When a tetragonal Co$_2$NiSi$_6$(100) slab [#139] (5.7-Å-thick slab) is calculated with PBE, the average nearest-neighbour interatomic distance is 2.304 Å, the film thickness measured between the outermost atomic centers is 3.812 Å and the shortest interatomic distance is 2.284 Å. When a two-dimensional crystal of monoclinic HfVSe$_4$ [#12] (1 monolayer) is calculated with PBE+D3(BJ), the net spin moment is 0.19 μ_B/atom. We ran MACE-MPA-0 (machine-learned potential) on a monoclinic ordered Sn$_{0.5}$Si$_{0.5}$O$_2$(100) slab [#4] (4.6-Å-thick slab) and found that its specific surface energy is 0.36 J/m^2. We ran PBEsol on an orthorhombic Ti$_2$CN(010) slab [#65] (4.2-Å-thick slab) and found that its DOS near E$_F$ (about ±0.2 eV) is 0.379 states/eV per atom. We ran PET-MAD-S 1.6 (machine-learned potential) on monoclinic Au$_4$Pb$_2$AsP$_2$Sb [#8] (remark: doubtful: the cell and its end members may not have kept one structure) and found that its enthalpy of mixing ΔH$_{mix}$ from the Cm end members Au$_4$Pb$_2$P$_3$Sb and Au$_4$Pb$_2$As$_3$Sb is -3.473 meV atom⁻¹. When CdZn3SO3 [Pm] is calculated with PBEsol, the E$_f$ is -1.12 eV/atom. We ran PET-OMat-S (machine-learned potential) on a rhombohedral Ti$_4$CN$_3$(11-20) slab [#166] (7.5-Å-thick slab) and found that its specific surface energy is 2.83 J/m^2. We ran PBE0 on V$_\text{Sb}^{0}$ in monoclinic CdSbS$_2$Br [#12] (30-atom simulation cell) (remark: doubtful) and found that its total spin moment per cell is 0.500 μ_B and its largest atomic spin magnetic moment is 0.098 μ_B. When the (010) surface of CdZn3O4 [Cm] (5.0 Å film) is calculated with PBE0@PBE, the VBM depth below vacuum is 7.69 eV. We ran HSE06@PBE on a cubic SrF$_2$(111) slab (10.2-Å-thick slab) and found that its calculated band gap is 8.32 eV. When the (0001) surface of Ru3Ga [P63/mmc] (10.8 Å film) is calculated with PBEsol, the DOS near E$_F$ (about ±0.2 eV) is 1.315 states/eV per atom. When Bi$_\text{Si}^{0}$ in cubic Ca$_6$BiSiN$_2$ [#225] (40-atom cell, μ$_i$ = μ$_i$(pure element)) is calculated with LDA, the E$_{form}$ is -2.54 eV. We ran LDA on a neutral Al vacancy (site 1 of 2) in GaAl4P5 [Imm2] (30-atom cell, from the pure elements) (remark: doubtful: it includes the strain energy of another functional's geometry) and found that its E$_{form}$ is 5.30 eV. When the (11-20) surface of rhombohedral GeSe [R3m] (21.5 Å film) is calculated with PBEsol, the VBM depth below vacuum is 4.67 eV. Experiment gives GeSe (orthorhombic layered, Pnma) an ionisation energy of 5.48 eV (XPS). We ran PBE on a sheet of SnGe3N2Br2 (remark: doubtful) and found that its E$_{vac}$ − E$_{CBM}$ is 4.51 eV. We ran LDA on a MnP-type PtGe(100) slab (8.6-Å-thick slab) (remark: doubtful) and found that its DOS near E$_F$ (about ±0.2 eV) is 0.409 states/eV per atom. We ran LDA on Pb$_\text{Ga}$ in rhombohedral In$_2$GaAlAs$_4$ [#160] (1-in-4 replacement) and found that its calculated electronic gap between occupied and empty levels is 0.000 eV. When a rhombohedral SnGeSeTe(11-20) slab [#160] (6.3-Å-thick slab) is calculated with PBEsol, the E$_{vac}$ − E$_{CBM}$ is 4.22 eV. We ran r2SCAN on Ta substituting for Zr (site 1 of 2) in HfZr2TiSi4 [Pm] (25% Ta) and found that its unit-cell parameter a is 5.181 Å, its b-axis lattice constant is 3.737 Å, its c is 6.788 Å, its mean distance between the dopant and its 7 nearest neighbours is 2.707 Å and its per-atom volume change ΔV/V$_0$ is -2.221 %. When W2SSe3 [Pmn21] is calculated with HSE06 (remark: doubtful: the step to a band edge, which was taken from another method's bands, may not hold here), the calculated largest spacing between adjacent energy levels near the Fermi level is 1.431 eV and the calculated electronic gap between occupied and empty levels is 1.431 eV. When trigonal TiNbCN [#156] is calculated with PBEsol, the DOS near E$_F$ (about ±0.4 eV) is 0.648 states/eV per atom. We ran r2SCAN on an orthorhombic Au$_2$O$_3$(010) slab [#43] (6.4-Å-thick slab) and found that its VBM depth below vacuum is 6.70 eV. We ran PET-OMat-S (machine-learned potential) on Bi$_\text{Zr}$ in tetragonal Sr$_2$ZrTiO$_6$ [#87] (1-in-4 replacement) and found that its substitution energy E$_{sub}$ is 8.31 eV. When F$_\text{i}^{0}$ in 2H-MoTe$_2$ (24-atom supercell at +2% (0001) epitaxial strain) is calculated with rev-vdW-DF2, the largest atomic shift in the host crystal is 0.380 Å.